Formula  Symmetry  Theory  Volume [Å³/atom]  measured
RbV2F6  Imma, #74  r2SCAN+U  16  -
Cs2NbSBr5  I4mm, #107  DFT (r2SCAN)  35  -
LaIrSb  Pnma, #62  DFT (r2SCAN)  23  -
HgSiS3  F222, #22  DFT-PBE  39  -
LaAl2Ge2  P-3m1, #164  DFT (r2SCAN)  22  volume 22.43 Å³/atom (diffraction)
LuBiO4  R-3m  DFT-PBE  13  -
RbSrPa2O6  P21/m, #11  DFT (r2SCAN)  17  -
TmAu3  I4/mmm, #139  DFT-PBE  20  TmAu3 (Pmmn): volume 18.83 Å³/atom (diffraction)
NaH2PO4  Fdd2, #43  r2SCAN+rVV10  10  NaH2PO4 (P21/c): volume 10.36 Å³/atom (30 K, diffraction)
CsGaO2  Fd-3m, #227  hybrid DFT (HSE06)  19  -
Cs2PbSe2  C2/m, #12  DFT-PBE  42  -
SnSi3Te6  R-3m  DFT-PBE  59  -
Ti2NbCl6  P-31m  r2SCAN+U+rVV10  23  -
Li2Ga2O(BO3)2  C2  hybrid DFT (HSE06)  12  -
Ti2Cl  P-3m1  rev-vdW-DF2  18  -
Gd3CBr3  I4132, #214  r2SCAN+rVV10  24  -